According to HSE06, Na₈SnO₆ (sodium tin oxide) [P6₃cm, no. 185] (temperature: 300) has a lattice thermal conductivity along the c axis at 300 K (BTE, HSE06) of 2.78 W/mK.
At the HSE06 level, CdPt3O6 [Cmmm] (temperature: 300) shows a lattice thermal conductivity along the c axis at 300 K (BTE, HSE06) of 57.28 W/mK.
According to HSE06, Y₃GaO₆ (yttrium gallium oxide) [R3̄, no. 148] (temperature: 300) has a lattice thermal conductivity along the c axis at 300 K (BTE, HSE06) of 7.28 W/mK.
At the HSE06 level, Sr₂GeSe₂S₂ [Ama2, no. 40] (temperature: 300) shows a lattice thermal conductivity along the c axis at 300 K (BTE, HSE06) of 0.79 W/mK.
At the HSE06 level, MgAl2GeN4 [Pmn21] (temperature: 300) shows a lattice thermal conductivity along the c axis at 300 K (BTE, HSE06) of 90.26 W/mK.
At the HSE06 level, Mg₂GaSbO₆ [R3, no. 146] (temperature: 300) shows a lattice thermal conductivity along the c axis at 300 K (BTE, HSE06) of 12.77 W/mK.
According to HSE06, Cu₂GaAlSe₄ (copper gallium aluminum selenide) [I4̄, no. 82] (temperature: 300) has a lattice thermal conductivity along the c axis at 300 K (BTE, HSE06) of 6.45 W/mK.
According to HSE06, CuMgInTe₃ (copper magnesium indium telluride) [C222₁, no. 20] (temperature: 300) has a lattice thermal conductivity along the c axis at 300 K (BTE, HSE06) of 6.79 W/mK.
At the HSE06 level, LiGe₂N₃ [Cmc2₁, no. 36] (temperature: 300) shows a lattice thermal conductivity along the c axis at 300 K (BTE, HSE06) of 56.73 W/mK.
At the HSE06 level, GaF₃ (gallium fluoride) [R3̄c, no. 167] (temperature: 300) shows a lattice thermal conductivity along the c axis at 300 K (BTE, HSE06) of 10.05 W/mK.
According to HSE06, zabuyelite (Li₂CO₃) (temperature: 300) has a lattice thermal conductivity along the c axis at 300 K (BTE, HSE06) of 4.39 W/mK. As measured, Li2CO3 (C2/c) has a thermal conductivity of 1.463 W/(m K) (solid).
At the HSE06 level, CsMgScS3 [Cmcm] (temperature: 300) shows a lattice thermal conductivity along the c axis at 300 K (BTE, HSE06) of 2.46 W/mK.
According to HSE06, Mg₂ZnTe₃ (magnesium zinc telluride) [Cmc2₁, no. 36] (temperature: 300, grain: 20) has a lattice thermal conductivity along the c axis at 300 K (BTE, HSE06) of 10.65 W/mK.
At the HSE06 level, Ag₂SnTe₂Se [Cmc2₁, no. 36] (temperature: 300) shows a lattice thermal conductivity along the c axis at 300 K (BTE, HSE06) of 0.83 W/mK.
At the HSE06 level, CdAl₄Sb₄S [R3m, no. 160] (temperature: 300) shows a lattice thermal conductivity along the c axis at 300 K (BTE, HSE06) of 7.97 W/mK.
According to HSE06, LuSe₂ (lutetium selenide) [C2/m, no. 12] (temperature: 300) has a lattice thermal conductivity along the c axis at 300 K (BTE, HSE06) of 4.70 W/mK.
At the HSE06 level, orthorhombic MgSnN₂ (temperature: 300, grain: 1) shows a lattice thermal conductivity along the c axis at 300 K (BTE, HSE06) of 48.93 W/mK.
At the HSE06 level, chalcopyrite CuGaTe₂ (temperature: 300) shows a lattice thermal conductivity along the c axis at 300 K (BTE, HSE06) of 10.25 W/mK. Experiment gives it a thermal conductivity of 5.5 W/(m K) (polycrystal, 97% dense, 300 K, absolute steady-state method).
At the HSE06 level, MgGa₂SnN₄ (magnesium gallium tin nitride) [Pc, no. 7] (temperature: 300, grain: 20) shows a lattice thermal conductivity along the c axis at 300 K (BTE, HSE06) of 63.76 W/mK.
According to HSE06, KCuHfSe3 [Cmcm] (temperature: 300) has a lattice thermal conductivity along the c axis at 300 K (BTE, HSE06) of 1.90 W/mK and a HSE06 gain in phonon thermal conductivity at 300 K on removing isotope scattering of 0.48 %.
At the HSE06 level, CuZn₂GaS₄ (copper zinc gallium sulfide) [I4̄, no. 82] (temperature: 300) shows a lattice thermal conductivity along the c axis at 300 K (BTE, HSE06) of 14.58 W/mK.
According to HSE06, wurtzite-stannite Cu₂MgSiSe₄ (temperature: 300) has a lattice thermal conductivity along the c axis at 300 K (BTE, HSE06) of 3.45 W/mK.
According to HSE06, La2SnO5 [Pnma] (temperature: 300) has a lattice thermal conductivity along the c axis at 300 K (BTE, HSE06) of 3.58 W/mK and a HSE06 gain in phonon thermal conductivity at 300 K on removing isotope scattering of 0.29 %.
According to HSE06, AgAl₅S₈ (silver aluminum sulfide) [F4̄3m, no. 216] (temperature: 300) has a lattice thermal conductivity along the c axis at 300 K (BTE, HSE06) of 3.23 W/mK.
At the HSE06+D3 level, SiNCl [Pca2₁, no. 29] (temperature: 300) shows a lattice thermal conductivity along the c axis at 300 K (BTE, HSE06) of 22.09 W/mK.
According to HSE06, GaAl₂P₃ (gallium aluminum phosphide) [Imm2, no. 44] (temperature: 300, grain: 20) has a lattice thermal conductivity along the c axis at 300 K (BTE, HSE06) of 42.71 W/mK.
At the HSE06 level, MgCdTeSe [R3m] (temperature: 300) shows a lattice thermal conductivity along the c axis at 300 K (BTE, HSE06) of 6.83 W/mK.
At the HSE06 level, Zn2GeS4 [I-42m] (temperature: 300) shows a lattice thermal conductivity along the c axis at 300 K (BTE, HSE06) of 17.05 W/mK.
At the HSE06 level, Cu₂CdSnSe₃S [Cm, no. 8] (temperature: 300) shows a lattice thermal conductivity along the c axis at 300 K (BTE, HSE06) of 5.02 W/mK.
According to HSE06, Ga2Al4O9 [C2/m] (temperature: 300) has a lattice thermal conductivity along the c axis at 300 K (BTE, HSE06) of 20.24 W/mK.
At the HSE06 level, Cu₂HgSiSe₃S [Cm, no. 8] (temperature: 300) shows a lattice thermal conductivity along the c axis at 300 K (BTE, HSE06) of 1.34 W/mK.
According to HSE06, chalcopyrite CdSiAs2 [I-42d] (temperature: 300) has a lattice thermal conductivity along the c axis at 300 K (BTE, HSE06) of 7.93 W/mK.